DFT results

Within DFT (PBEsol), Zr-substituted perovskite SrTiO3 (1 Zr on Ti sites per 4 formula units) (coherent epitaxial (001) film on SrMoO3 substrate, space group P1, axes apc ≤ bpc) (remark: the same calculation in PBEsol on the r2SCAN+rVV10 structure missed its lab check; for one orientation of the dopants) is found to have an optical relative permittivity parallel to a of 5.53, a high-frequency relative permittivity ε∞ in the b direction of 5.54 and an optical dielectric constant along the c axis of 5.46.
An O atom (bonded to 3 Al at 1.78 to 1.89 Å; 2.9 Å from the defect's centre; 5.3 Å into the amorphous Al2O3 from the interface) at an O vacancy with added Cl (charge +1; 5.2 Å into the amorphous Al2O3 from the interface) in a stack of non-crystalline Al2O3 layer over a non-crystalline InGaZnO4 underlayer was studied in r2SCAN ΔSCF on HSE06 geometries (remark: atoms' shifts narrowly missed their lab check; one small model of the interface; the band offset between the layers probably has the wrong sign), where its O 1s binding energy shift relative to the average inside the defect-free amorphous InGaZnO4 equals 1.32 eV.
Within ωB97M-V//ωB97X-D3(BJ), the gas-phase dissociation CuCp(NMe3) → Cu(NMe3) + Cp (remark: not checked against measurements) is found to have a 0 K bond dissociation energy of 3.31 eV.
A Ta interstitial defect in diamond cubic Si (charge +1, spin 1, about C3v symmetry, nucleus: Si with 4 Si at 2.33 to 2.36 Å, 4.82 Å from the atom with the most spin, mean of 3 alike) was studied in hybrid DFT (HSE06) (remark: the ground state is unsure; sensitive to the k-mesh; the isotropic part lacks core polarization), where its isotropic part of the ²⁹Si hyperfine tensor equals -16.2 MHz and its axial spin-dipolar term b of the ²⁹Si A-tensor (A∥ = a_iso + 2b) equals -1.67 MHz.
Within HSE06 on r2SCAN geometries, an O atom (bonded to 2 In and 2 Ga; 3.06 Å from the defect) at an O vacancy (charge 0; the missing O was bonded to 1 In, 1 Ga and 1 Zn; nearest metals In at 1.4 Å, Ga at 1.6 Å, Zn at 2.3 Å, Zn at 2.8 Å and Zn at 3.0 Å) in glassy InGaZnO4 (remark: such values missed their lab check; a learned potential made the glass) is found to have a ¹⁷O quadrupole coupling constant (C_Q) of -1.90 MHz.
Bis(ethylcyclopentadienyl)ruthenium adsorbed on a full inhibitor layer of pivalic acid (bound by tBuCOOH + OH* → C5H9O2* + H2O; 2.8 per nm²), less one molecule per cell, on non-crystalline SiO2 with 4.1 surface OH groups per square nanometer (simulation cell cross-section 1.45 nm²) was studied in r2SCAN+rVV10 (remark: one patch of a glass that a learned potential made; the slab has a lower form), where its shortest distance from the molecule's H to the surface's O equals 2.48 angstrom, its height of the precursor's Ru relative to the undisturbed layer's topmost non-H atom equals 0.1 angstrom and its sum of the Bader net atomic charges over the adsorbed molecule equals 0.01 e.
Within HSE06 on r2SCAN geometries, a Zn atom (bonded to 4 O; to 5 O without the defect; 2.64 Å from the defect) at an O vacancy holding one H (charge +1; as H on metal; the missing O was bonded to 1 In and 3 Zn; nearest metals Zn at 1.9 Å, In at 1.9 Å, Zn at 2.1 Å, Zn at 2.6 Å and Zn at 3.3 Å) in amorphous indium zinc oxide with an atomic In:Zn ratio of 1:1 (remark: such values missed their lab check; a learned potential made the glass) is found to have a C_Q (e²qQ/h) of ⁶⁷Zn of 21.4 MHz.
Within r2SCAN on HSE06 geometries, the C-O pair (C_Al–O_i) in alpha-Al2O3 (charge 0, spin 1/2, about C1 symmetry, nucleus: O with 1 C at 1.32 Å and 2 Al at 1.93 to 1.98 Å, 3.45 Å from the atom with the most spin) (remark: this charge is never the stable one; the sign means little, as η is near 1) is found to have an e²qQ/h for ¹⁷O of 7.95 MHz.
the gas-phase dissociation Zn(GeH3)Cl⁺ → ZnCl⁺ + GeH3 was studied in ωB97M-V//ωB97X-D3(BJ) (remark: not checked against measurements), where its dissociation energy (T = 0 K) equals 2.10 eV.
An O atom (bonded to 3 Ga; 3.75 Å from the defect) at interstitial H (charge +1; as a hydroxyl; nearest metals Zn at 2.2 Å, Zn at 2.4 Å, Zn at 2.5 Å, Ga at 2.7 Å and Zn at 2.9 Å) in amorphous gallium zinc oxide with an atomic Ga:Zn ratio of 2:1 was studied in HSE06 on r2SCAN geometries (remark: such values missed their lab check; a learned potential made the glass), where its ¹⁷O quadrupole coupling constant (C_Q) equals 5.87 MHz.
Within ωB97X-D3(BJ), gaseous SiH2⁻ (doublet, anion of: silylene) is found to have a q_Hirshfeld(Si) of -0.64 e, a Hirshfeld net atomic charge on each hydrogen of -0.18 e, an integrated spin density on the Si atom (Hirshfeld partitioning) of 0.92 and a per-atom H Hirshfeld spin population of 0.04.
An In atom (neighbours O at 2.05, 2.12, 2.17 and 2.20 Å; nearest metal Zn at 2.93 Å; 2.05 Å from the defect) at an O vacancy (charge +1; the missing O was bonded to 1 In and 2 Zn; nearest metals Zn at 1.9 Å, Zn at 1.9 Å, In at 2.1 Å, Zn at 3.3 Å and Zn at 3.4 Å) in amorphous indium zinc oxide with an atomic In:Zn ratio of 1:2 was studied in DFT (r2SCAN) (remark: not checked against measurements; a learned potential made the glass; this method's Ga and In couplings were 30 to 70% too small in two measured radicals; the isotropic part lacks core polarization; this form is never the stable one in HSE06), where its A_iso(¹¹⁵In) equals 643 MHz, its smallest-magnitude principal value of the ¹¹⁵In hyperfine tensor equals 608 MHz, its intermediate-magnitude principal value of the ¹¹⁵In hyperfine tensor equals 616 MHz and its principal ¹¹⁵In hyperfine coupling constant of greatest magnitude equals 705 MHz.
cyclo[C(CHCH3)CHCHCHCH] on the Ni termination of δ-Ni2Si(100) (cell axes b < a < c) was studied in rev-vdW-DF2 (remark: this method missed its lab check on binding energies), where its adsorption free energy in the harmonic approximation at 200 °C and 10 Pa equals -1.29 eV, its adsorption free energy in the harmonic approximation at 300 °C and 10 Pa equals -0.99 eV and its adsorption free energy in the harmonic approximation at 400 °C and 10 Pa equals -0.70 eV.
non-polar orthorhombic (Pbcn) Hf0.5Zr0.5O2 with Ga on 3.12% of the cation sites and F on 1.56% of the anion sites (stress-free, one quasi-random Zr16Hf15GaO63F cell) was studied in HSE06 on r2SCAN+rVV10 geometries (remark: not checked against measurements), where its calculated band-gap energy (counting any defect levels) equals 6.10 eV.
A Sb substitutional on Zr in m-ZrO2 (charge 0, spin 1/2, about C1 symmetry, nucleus: O with 3 Zr at 2.16 to 2.28 Å and 1 Sb at 2.23 Å, 2.23 Å from the atom with the most spin) was studied in DD-PBE0 on HSE06 geometries (remark: this charge is never the stable one), where its isotropic hyperfine parameter a for ¹⁷O equals -46.8 MHz, its b(¹⁷O) in A∥ = a + 2b equals -14.2 MHz, its e²qQ/h for ¹⁷O equals -2.23 MHz and its spin density integrated over the atom's Voronoi cell equals 0.094 electrons.
gaseous Nb(NH2) (name: amidoniobium) was studied in ωB97M-V without VV10//ωB97X-D3(BJ), where its net dipole moment equals 0.52 D.
an isolated neutral Mg–Cs atom pair (for the lowest-energy unrestricted determinant found) was studied in scalar-relativistic r2SCAN, where its ⟨S²⟩(R = 0.2 Å) equals 0.75, its ⟨S²⟩(R = 0.25 Å) equals 0.75, its ⟨S²⟩(R = 0.3 Å) equals 0.75, its ⟨S²⟩(R = 0.35 Å) equals 0.75, its ⟨S²⟩(R = 0.4 Å) equals 0.76 and its ⟨S²⟩(R = 0.45 Å) equals 3.76.
O3 over Ir(111) partly covered by a (2×2) O adlayer of one-quarter monolayer in fcc threefold hollows (intact molecule, surface coverage 0.98 nm^-2) was studied in r2SCAN+rVV10 (remark: at best metastable, as a reacted form is lower in r2SCAN+rVV10), where its substrate deformation energy E_def,sub equals 0.19 eV, its deformation energy of the adsorbate equals 0.91 eV, its interaction energy of the deformed adsorbate and surface equals -3.87 eV, its non-local dispersion part of the adsorption energy equals -0.32 eV, its zero-point vibrational energy difference upon adsorption equals 0.03 eV and its highest normal-mode wavenumber of the adsorbate in the harmonic approximation equals 844 cm-1.
Within HISS, a Co substitutional on Si in 4H-SiC [P6_3mc, hexagonal] (Si(h) site, total magnetization 0 μ_B (q = +1) and 1 μ_B (q = 0)) (remark: this method missed its lab check) is found to have a transition level ε(0/1+) measured from the VBM of 0.85 eV and a transition level ε(0/1+) measured down from the CBM of 2.83 eV.
HCOOH* + Cl* → HCOO* + HCl* on Mo(110) (8.0 Cl/nm² precoverage) (cell cross-section 1.12 nm^2) was studied in RPBE//rev-vdW-DF2 (remark: the barrier may be far too high, as the path may not begin at the reactant's lowest pose; the layer rearranges into a higher form than its reference, and a lower one may exist; it binds differently on the clean surface), where its transition-state energy relative to that on the clean surface, both referenced to the gas phase equals 2.25 eV.
Within optB88-vdW//r2SCAN+rVV10, the reaction HfCl4 → HfCl3* + Cl* at a full inhibitor layer of pyridine (bound by pyridine → C5H4N* + ½ H2; 4.7 per nm²), less one molecule per cell, on clean (110) surface of tungsten (simulation cell cross-section 1.48 nm²) (remark: not checked against measurements; a higher saddle may lie on the way; the inhibitors move aside, over an unknown barrier) is found to have an ETS − E(separated reactants) of -0.65 eV, a surface reaction barrier starting from the adsorbed state of 1.53 eV and a TS energy on the inhibited surface relative to that on the uninhibited surface, each at its best site of 1.80 eV.
the gas-phase dissociation ScOCl → ScO + Cl was studied in ωB97M-V//ωB97X-D3(BJ) (remark: not checked against measurements), where its 0 K bond dissociation energy equals 4.84 eV.
Within PBE0-D3(BJ), the gas-phase reaction Zn(acac)2 → Zn(acac) + acac (acac: acetylacetonato) (remark: not checked against measurements) is found to have a bond-breaking enthalpy at 298 K of 405.3 kJ mol⁻¹ and a reaction entropy change at 298 K, 1 bar of 217 J/(mol K).
Within DFT (r2SCAN), BaCu2As2 [I4/mmm, tetragonal] is found to have a unit-cell parameter a of 4.192 angstrom and a cell parameter along the c axis of 11.833 angstrom. As measured, it has a = 4.445, c = 10.073 Å (ThCr2Si2 type, single crystal, 300 K, single-crystal X-ray diffraction).
Within r2SCAN + a Boltzmann size-effect model, TiCr2 [Fd-3m, cubic] ((001) single crystal, in-plane transport perpendicular to [110], fully diffuse surface scattering (p = 0)) (remark: not checked against measurements; its bulk resistivity comes from a calculation that missed its lab check) is found to have an electrical resistivity at T = 295 K for a square cross-section interconnect line with 5 nm width of 38.5 micro-ohm cm, an electrical resistivity at T = 295 K for a square cross-section interconnect line with 10 nm width of 26.5 micro-ohm cm and an electrical resistivity at T = 295 K for a square cross-section interconnect line with 20 nm width of 20.2 micro-ohm cm.
Within RPBE on r2SCAN geometries, vacancy-mediated Ta diffusion in Re [P6_3/mmc, hexagonal] (occupying the Re lattice site, associated with a missing Re atom) (remark: not checked against measurements) is found to have a migration energy in the (001) plane of 1.62 eV, an upper-bound activation energy for migration in three dimensions of 1.73 eV, a peak energy of the highest impurity–vacancy exchange step, measured from the most strongly bound impurity–vacancy pair of 0.48 eV and an Eb(solute–vacancy), with Eb > 0 for attraction of 0.27 eV.
An O atom (bonded to 1 In, 2 Ga and 1 Zn at 1.83 to 2.27 Å) in amorphous In-Ga-Zn oxide (In:Ga:Zn = 2:1:1) (defect-free, quenched sample 3) was studied in HSE06 on r2SCAN geometries (remark: such values missed their lab check; a learned potential made the glass; the sign means little, as η is near 1), where its ¹⁷O quadrupole coupling constant (C_Q) equals -3.58 MHz.
Within r2SCAN+rVV10, HfO2 in the tetragonal P42/nmc structure with Mg replacing 9.38% of the cations, charge-balanced by vacancies on 4.69% of the O sites (fully relaxed, single Hf29Mg3O61 SQS) (remark: the tetragonal cell is distorted, and is tetragonal only on average; nearer to cubic than to tetragonal) is found to have a mean BEC of Mg of 2.28 e, a mean BEC of Hf of 5.17 e and a mean BEC of O of -2.57 e.
wurtzite Al0.67Sc0.33N with C on 2.08% of the anion sites and O on 2.08% of the anion sites (stress-free, one quasi-random Al32Sc16CN46O cell) was studied in DFT (PBEsol), where its open-circuit LA velocity along c, vL^D equals 8.46 km/s.
Within ωB97M-V//ωB97X-D3(BJ), gaseous CuCp(thf) (name: (cyclopentadienyl)(tetrahydrofuran)copper) (remark: not checked against measurements; the double hybrid and the other functionals disagree) is found to have an ionization energy (adiabatic) of 6.48 eV.
free-standing h-BN monolayer with one hexagonal ring removed and its 6 rim atoms each terminated with one H, plus one Co adatom (adatom binding site, substrate supercell of 72 atoms) was studied in r2SCAN+rVV10, where its HOMO energy relative to the vacuum level on the atom's side equals -4.07 eV and its lowest unoccupied eigenvalue aligned to the electrostatic vacuum potential on the atom's side equals -2.42 eV.
Within scalar-relativistic r2SCAN, an isolated pair of neutral Be and Al atoms (lowest electronic state found, spin-unrestricted) is found to have an excess of α over β electrons at an interatomic distance of 0.05 Å of 1, an excess of α over β electrons at an interatomic distance of 0.07 Å of 1, an excess of α over β electrons at an interatomic distance of 0.1 Å of 1, an excess of α over β electrons at an interatomic distance of 0.125 Å of 1, an excess of α over β electrons at an interatomic distance of 0.15 Å of 1 and an excess of α over β electrons at an interatomic distance of 0.2 Å of 1.